DFT results

Within HSE06, a (10-10)-oriented Ga2AlAs3 surface [No. 157] (12.0 Å thick film) is found to have an ionization potential of 5.57 eV.

Within vdW-DF2, Sc3Cu7Zn2 [No. 166] (remark: doubtful: it includes the strain energy of another functional's geometry) is found to have an energy of formation of -0.15 eV per atom.

Within r2SCAN, a (100)-oriented Ta2VSi2 surface [No. 127] (12.9 Å thick film) is found to have a work function of 4.43 eV.

Experimentally, TaN (P-6m2) has a = 2.938, c = 2.883 Å (diffraction). Within r2SCAN, θ-tantalum mononitride [No. 187] is found to have a lattice constant a of 2.941 Å and a lattice constant c of 2.889 Å.